DFT results

| Compound | Symmetry | Theory | Incompressibility [GPa] | lab value |
|---|---|---|---|---|
| GaTiOF5 | P1 | r2SCAN | 29 | - |
| Ba4Zn3Ga5 | P-6m2 | r2SCAN | 39 | - |
| wurtzite LaN | P63mc | r²SCAN+rVV10 | 92 | LaN (Fm-3m): bulk modulus 135.5 GPa (powder, high-pressure XRD) |
| Mg4In5Al | P4/m | r2SCAN | 48 | - |
| SrHgPb | P6_3mc, no. 186 | r²SCAN+rVV10 | 42 | - |
| Cu2ZnGeTeSe3 | Cm, no. 8 | r2SCAN | 64 | - |
| LaYTe3 | Cmcm, no. 63 | r²SCAN+rVV10 | 53 | - |
| MgCoNi | Amm2 | r2SCAN | 127 | - |
| AgCd2AlSe4 | Pmn2_1, no. 31 | r2SCAN | 54 | - |
| KCuZrS3 | Cmcm, no. 63 | r²SCAN+rVV10 | 47 | - |
| AuGaO2 | P63/mmc | r2SCAN | 179 | - |
| Sc5Sb2 | Cmcm, no. 63 | r²SCAN+rVV10 | 75 | - |
| CaMg14FeO16 | Pmmm, no. 47 | r²SCAN+U | 161 | - |
| hexagonal magnesium diboride | - | r²SCAN+rVV10 | 154 | bulk modulus 151 GPa (X-ray powder diffraction in diamond anvil cell) |
| Na4Sn2Bi5 | P2/m, no. 10 | r²SCAN+rVV10 | 37 | - |
| Li2Ag7Ga3 | I4/mmm, no. 139 | r2SCAN | 85 | - |
| Ba4SnS5 | I4/m, no. 87 | r²SCAN+rVV10 | 49 | - |
| SnTe5 | C2 | r²SCAN+rVV10 | 39 | - |
| CaSnN2 | Pna2_1, no. 33 | r2SCAN | 102 | - |
| Sc6TcBi2 | P-62m, no. 189 | r2SCAN | 73 | - |
| Ti4C3S | P6_3/mmc, no. 194 | r2SCAN | 219 | - |
| As3Se2 | R-3m, no. 166 | r²SCAN+D4 | 38 | - |
| lithium iodide | P6_3mc, no. 186 | r²SCAN+rVV10 | 17 | LiI (Fm-3m): bulk modulus 17 GPa (298 K) |
| YCo2B2C | I4/mmm, no. 139 | PBEsol | 215 | - |
| Bi3SbSe6 | P2_1/m, no. 11 | r²SCAN+rVV10 | 31 | - |
| Na2MnTeO6 | R3, no. 146 | r²SCAN+U | 91 | - |
| VS2I2 | P-1, no. 2 | r²SCAN+rVV10 | 20 | - |
| Co2Mn3O8 | Pmn21 | r²SCAN+U | 165 | - |
| α-germanium monoselenide | - | r²SCAN+rVV10 | 29 | bulk modulus 37.9 GPa |
| Y2SbTe | P4/mmm, no. 123 | r2SCAN | 66 | - |
| 6H-Ba3Cr2MoO9 | - | r2SCAN | 141 | - |
| ordered Mg0.2Zn0.8Te | I-4, no. 82 | r²SCAN+rVV10 | 49 | - |